Simulation summary

Calculations on A-type Pr2O3 with vdW-DF2 yield a lattice constant a of 3.958 Å and a lattice constant c of 6.298 Å. Experiment gives it a = 3.851, c = 5.996 Å (hexagonal La2O3 type).
Calculations on orthorhombic In4Se3 (Pnnm, #58) with vdW-DF-cx yield a lattice constant a of 12.281 Å, a lattice constant b of 15.042 Å and a lattice constant c of 4.128 Å. Measurements on it find a = 15.29, b = 12.307, c = 4.081 Å (orthorhombic layered, powder XRD, on the paper's own axes).
Calculations on trigonal Pd2In3 (P-3m1, #164) with r²SCANh yield a lattice constant a of 4.554 Å and a lattice constant c of 5.527 Å. When Pd2In3 (P-3m1) is measured, a = 4.535, c = 5.512 Å (D5_13).
Calculations on spinel LiTi2O4 (Fd-3m, #227) with vdW-DF-cx yield a lattice constant a of 8.375 Å. When it is measured, a = 8.405 Å (spinel, powder X-ray diffraction).
Calculations on FeOCl (Pmmn) with optB86b-vdW yield a lattice constant a of 3.351 Å, a lattice constant b of 3.661 Å and a lattice constant c of 7.830 Å. As measured, it has a = 3.302, b = 3.78, c = 7.917 Å (diffraction, on the paper's own axes).
Calculations on ScOs2 (P63/mmc) with DFT-PBEsol yield a lattice constant a of 5.164 Å and a lattice constant c of 8.454 Å. Measurements on ScOs2 (P63/mmc) find a = 5.179, c = 8.484 Å (hexagonal Laves C14, MgZn2-type, 300 K, powder XRD).
Calculations on spinel CuRh2S4 (Fd-3m, #227) with HSE06+D3 yield a lattice constant a of 9.677 Å. Measurements on it find a = 9.79 Å (spinel).
With BLYP, we obtain for trigonal MnBr2 (P-3m1, #164) (remark: it relaxed far from the starting structure) a lattice constant a of 3.979 Å and a lattice constant c of 11.332 Å. In the lab, it shows a = 3.868 Å (CdI2 type).
Calculations on orthorhombic KVO3 (Pbcm, #57) with PBE+D3 yield a lattice constant a of 5.218 Å, a lattice constant b of 10.656 Å and a lattice constant c of 5.683 Å. Measurements on it find a = 5.176, b = 10.794, c = 5.68 Å (diffraction, on the paper's own axes).
Calculations on K2Si2O5 (Cc) with revTPSS yield a lattice constant a of 16.730 Å, a lattice constant b of 11.338 Å, a lattice constant c of 10.071 Å and a cell angle β of 116.66 degrees.
With MS2, we obtain for rhombohedral K3B6O10Br (R3m, #160) a lattice constant a of 10.095 Å and a lattice constant c of 8.880 Å. Measurements on it find a = 10.115, c = 8.859 Å (293 K, diffraction).
With B3LYP, we obtain for α-Sb5O7I a lattice constant a of 7.141 Å, a lattice constant b of 14.040 Å, a lattice constant c of 14.163 Å and a cell angle β of 121.24 degrees.